Calculated properties

[r2SCAN+rVV10] tetragonal ordered CdS₀.₂Se₀.₈ (I4̄m2), cadmium-site bismuth (site 2 of 3), 1 of 15 replaced: calculated widest gap in the density of states around EF = 1.260 eV, calculated energy gap between occupied and unoccupied states = 0.000 eV
[PBEsol] tetragonal SrMg₂AuGa (I4mm), neutral gallium-site vacancy, relative to the pure elements, supercell of 25 atoms: defect formation enthalpy ΔHf = 0.98 eV
[PET-MAD-S 1.6 (machine-learned potential)] triclinic In₃S₄ (P1̄), neutral sulfur-site vacancy (4-fold site), indium-rich, 35 atoms/cell: defect formation enthalpy ΔHf = -0.02 eV
[HISS] triclinic Zn₂InMg (P1̄): mean atomic volume = 19.3 Å^3/atom
[SOGGA] tetragonal Li₂BaSiTe₄ (I4̄2m) (remark: doubtful): average ε∞ = 6.927, mean long-wavelength refractive index = 2.632
[EAM (force field)] hexagonal Co₇Pd₃ (P6̄m2): Voigt–Reuss–Hill shear modulus = 56.83 GPa, aggregate Young's modulus Y (VRH) = 153.8 GPa, elastic stiffness constant C11 = 260.7 GPa, elastic stiffness constant C12 = 155.3 GPa, elastic stiffness constant C13 = 117.7 GPa, elastic stiffness constant C33 = 273.4 GPa
[r2SCAN] IrFe3Ru5 (Imm2) (remark: doubtful): mean atomic volume = 13.2 Å^3/atom
[evGW0@r2SCAN] monoclinic CsLiMgS₂ (C2/m), sulfur-site tellurium (5-fold site), 1 of 12 replaced: calculated widest gap in the density of states around EF = 4.333 eV, calculated energy gap between occupied and unoccupied states = 4.333 eV
[PET-OMat-S (machine-learned potential)] CaCrMoO6 (Cm): Voigt–Reuss–Hill shear modulus = 21.57 GPa, aggregate Young's modulus Y (VRH) = 54.21 GPa, maximum zone-centre vibrational frequency of the computational cell = 909.9 cm-1, VRH Poisson's ratio = 0.257, polycrystalline longitudinal sound velocity = 4.434 km/s, transverse elastic wave velocity in the polycrystal = 2.536 km/s
[r2SCAN+rVV10] orthorhombic Cs₂MnSe₂ (Ibam) (remark: not the ground state): maximum local spin moment = 4.449 μB
[r2SCAN] tetragonal Ru₂ZnAl₃ (P4/mmm), (101) face, 8.7 Å slab: work function φ = 3.93 eV
[r2SCAN] tetragonal Zr₃AgZn₂ (P4/mmm), zirconium-site hafnium (13-fold site), 1 of 12 replaced (remark: doubtful: it includes the strain energy of another functional's geometry): energy of substitution = 0.16 eV
[HSE06] orthorhombic NaGaBr₄ (Pnma), bromine-site selenium (site 1 of 3), 1 of 16 replaced: lattice parameter a = 14.07 angstrom, b lattice parameter = 7.647 angstrom, c lattice constant = 7.766 angstrom, ⟨dNN⟩ at the dopant site = 2.357 angstrom, change in average atomic volume = -0.549 %
[HSEsol] W13Cr3 (Amm2): density of states N(E) averaged over approximately EF ± 0.4 eV = 0.362 states/eV per atom
[mBEEF] hexagonal FeNiGe (P6̄2m): magnetic moment per atom = 0.78 μB/atom
[PBEsol] monoclinic RbLiCdS₂ (C2/m): electron band mass = 0.26 m₀
[HLE17] hexagonal SrAuBi (P6̄m2), (112̄0) face, 9.5 Å slab: work function φ = 3.88 eV
[HSE06] orthorhombic Sn₃Ge₈Si (Pmm2), neutral tin-site vacancy (next to 2 Si and 2 Sn), 24-atom supercell: calculated energy gap between occupied and unoccupied states = 0.000 eV
[PBEsol] orthorhombic Sr₄Zn₃Ga (Pmm2), neutral zinc-site vacancy (site 1 of 3), 32-atom supercell: density of states N(E) averaged over approximately EF ± 0.4 eV = 0.837 states/eV per atom
[r2SCAN+rVV10] cubic LaCrF₆ (Fm3̄m): mean atomic volume = 18.9 Å^3/atom
[r2SCAN+rVV10] LiRaFeF6 (P312): maximum local spin moment = 4.262 μB
[r2SCAN+rVV10] cubic ordered BaZr₀.₅Ti₀.₅O₃ (Fm3̄m), titanium-site vanadium, 1 of 4 replaced (remark: doubtful: the run may have ended in a false, metastable or unconverged electronic or spin state): calculated widest gap in the density of states around EF = 1.816 eV, calculated energy gap between occupied and unoccupied states = 0.000 eV; vs lab value: undoped BaZr0.5Ti0.5O3 (alloy, Pm-3m): band gap = 3.3 eV (diffuse reflectance)
[BLYP] hexagonal SrPdP (P6̄m2), (112̄0) face, 6.1 Å slab: work function φ = 2.65 eV
[OFR2] Mg2Sn5 (P4/mbm), (100) surface, 15.6 Å film: density of states N(E) averaged over approximately EF ± 0.2 eV = 0.434 states/eV per atom
[PET-OMat-S (machine-learned potential)] orthorhombic Sc₈Ru₆CoRh (Cmmm): mean atomic volume = 16.4 Å^3/atom
[HSE06] monoclinic B₃AlNAsP₂ (Pm): mean atomic volume = 12.1 Å^3/atom
[HSE06] cubic SrPdAg₄ (F4̄3m), strontium-site yttrium, 1 of 4 replaced: energy of substitution = -0.80 eV
[PBEsol] trigonal ordered Cd₀.₅Hg₀.₅Te (P3m1), (112̄0) face, 11.5 Å slab: E_vac − E_CBM = 4.18 eV
[r2SCAN+D3(BJ)-ATM] β-CdC₂O₄, carbon-site silicon, 12.5% Si-doped: calculated widest gap in the density of states around EF = 3.203 eV, calculated energy gap between occupied and unoccupied states = 3.203 eV
[PET-OMAD-S (machine-learned potential)] tetragonal ordered Sr₀.₅Ca₀.₅RhGe (P4mm): Voigt–Reuss–Hill shear modulus = 36.40 GPa, aggregate Young's modulus Y (VRH) = 89.13 GPa, elastic stiffness constant C11 = 129.1 GPa, elastic stiffness constant C12 = 48.80 GPa, elastic stiffness constant C13 = 36.11 GPa, elastic stiffness constant C33 = 49.39 GPa
[optB86b-vdW] cubic ScZrNi₂ (Fm3̄m), (110) face, 4.5 Å slab: density of states N(E) averaged over approximately EF ± 0.2 eV = 0.926 states/eV per atom
[PBEsol] monoclinic Ba₃Ag₄Sn₂ (C2/m), (001) face, 9.3 Å slab: density of states N(E) averaged over approximately EF ± 0.2 eV = 0.713 states/eV per atom